Computed values

Calculations on CaSnO2 in #59 with DFT (r2SCAN) yield a volume per atom of 19 Å³ per atom.
Calculations on Sc4NiCu3 in P4/mmm with r2SCAN+rVV10 yield a density of states within about 0.2 eV of the Fermi energy of 0.684 states/eV per atom.
Calculations on Mg2ZnCdSe4 in Cm (+1% biaxial strain in the (010) plane) with DFT (PBEsol) (remark: without LO-TO splitting) yield a top zone-centre optical mode of 289 1/cm.
With DFT (r2SCAN), we obtain for Ti2Ir2NiCuAl2 in #115 a density of 9.940 g/cm^3, a mean NN distance of 2.607 Å, an a-axis length of 4.250 Å, a unit-cell edge length c of 6.070 Å and an average nearest-neighbor distance at the 8-coordinate Ir site of 2.611 Å.
With HSE12, we obtain for trirutile nickel tantalate a maximum local spin moment of 1.783 Bohr magnetons. Experimentally, it has an ordered moment of 1.6 μB (for Ni, 1.5 K, neutron powder diffraction).
With GFN1-xTB (tight binding), we obtain for Sn3Ge8Si in P3m1 (+4.5% shear strain between [11-20] and [0001]) a strain energy of 3.384 meV per atom and a shear stress τ of 0.926 GPa.
With hybrid DFT (HSE06), we obtain for Zr3C2 in #164 ((11-20) biaxial strain, ε = +0.75%) a volume per atom of 16 Å³ per atom.
Calculations on Ba2ReH7 in #8 (+1.6% biaxial strain parallel to (001), zero out-of-plane strain) with PET-OMat-S (machine-learned potential) yield a mean in-plane stress (negative in compression) of 1.186 GPa.
With hybrid DFT (HSE06), we obtain for Ti2Cu3 in #12 a volume per atom of 14 Å³ per atom. Experimentally, Ti2Cu3 (I4/mmm) has a volume of 13.77 Å³/atom (diffraction).
With hybrid DFT (HSE06), we obtain for Ba2Ir2Zn in #71 a density of states within about 0.2 eV of the Fermi energy of 0.553 states/eV per atom.
With HSE12s, we obtain for LaAl2Sb in #123 a lowest optical-branch frequency at the BZ center (negative for an imaginary mode) of -34.02 1/cm.
With N12, we obtain for Rb6OTe2 in #225 a CBM effective mass of 0.25 m_0.
With mBEEF, we obtain for MgScIrNi in #216 a heat of formation of -0.6 eV atom⁻¹.
With HSE12, we obtain for SrNiAuAg in #160 a volume per atom of 23 Å³ per atom.
With vdW-DF, we obtain for ordered Ru2NiAl0.5Ga2.5 in #107 (remark: doubtful: it includes the strain energy of another functional's geometry) a heat of formation of -0.2 eV atom⁻¹.
Calculations on V10AgAu in C2/m with DFT (r2SCAN) yield a lowest optical-branch frequency at the BZ center (negative for an imaginary mode) of 57.37 1/cm.
Calculations on 3R-molybdenum diselenide (uniaxially strained by +1.5% along [1-100]) with rVV10 (remark: without LO-TO splitting) yield a top zone-centre optical mode of 325 1/cm. When MoSe2 (bilayer, P63/mmc) is measured, the highest zone-centre phonon is 354 cm⁻¹ (few layers, 2 layers, 4 K, near-resonant Raman).
Calculations on Ti3In in #139 with MACE-MPA-0 (machine-learned potential) yield a lowest optical-branch frequency at the BZ center (negative for an imaginary mode) of 126.5 1/cm.
Calculations on In2Al2P3As in R3m with DFT (LDA) yield a calculated minimum direct band gap of 0.676 eV.
With DFT (PBEsol), we obtain for niobium diarsenide (NbAs2) in #12 (remark: without LO-TO splitting) a top zone-centre optical mode of 294 1/cm. In the lab, it shows a highest zone-centre phonon of 300 cm⁻¹ (monoclinic, single crystal, 10 K, polarized Raman scattering).
With PBEsol+DMFT, we obtain for Mo2P3 in #187 ((0001) biaxial strain, ε = +0.75%) a largest persistent d-electron local moment in the paramagnet of 0.036 Bohr magnetons, a maximum equal-time d-shell moment of 1.730 Bohr magnetons and an effective mass enhancement of 1.087.
Calculations on ordered LiCl0.5I0.5 in #122 with AM05 yield a calculated electronic band gap of 4.5 eV.
Calculations on SnBi2Se2Te2 in #160 ((0001) biaxial strain, ε = -1.6%) with rVV10 (remark: without LO-TO splitting) yield a top zone-centre optical mode of 160 1/cm.
Calculations on NbRuPtPd in #47 with DFT (r2SCAN) yield a volume per atom of 15 Å³ per atom.
Calculations on Co6Zn3Si2Ge in #65 ((001) biaxial strain, ε = -1%) with HSE12 yield a density of states within about 0.4 eV of the Fermi energy of 0.302 states/eV per atom, a strain energy of 2.483 meV per atom and a mean in-plane stress (negative in compression) of -3.720 GPa.
Calculations on Cu2ZnGeSe2Te2 in Fmm2 with HISS (remark: doubtful) yield a calculated minimum direct band gap of 0.702 eV.
With MACE-MPA-0 (machine-learned potential), we obtain for NaCrTiS4 in #8 (P = 10 GPa) (remark: without LO-TO splitting) a top zone-centre optical mode of 397 1/cm.
With hybrid DFT (HSE06), we obtain for Cs2Se in Fm-3m a calculated minimum direct band gap of 3.175 eV.
With DFT (r2SCAN), we obtain for Zr2PdAl3 in R-3m an a-axis length of 5.345 Å, a unit-cell edge length c of 12.62 Å, a density of 5.904 g/cm^3, a mean NN distance of 2.753 Å, a minimum first-shell distance around Al of 2.608 Å and a longest Al–neighbour distance in the first coordination sphere of 2.672 Å.
With SevenNet-0 (machine-learned potential), we obtain for MgNbIrZn in #216 a lowest optical-branch frequency at the BZ center (negative for an imaginary mode) of 46.08 1/cm.
With DFT (r2SCAN), we obtain for ZnGa2HfN4 in #121 a heat of formation of -0.8 eV atom⁻¹.
With hybrid DFT (HSE06), we obtain for Sr2YScNi4Zn2 in C222 a heat of formation of -0.2 eV atom⁻¹.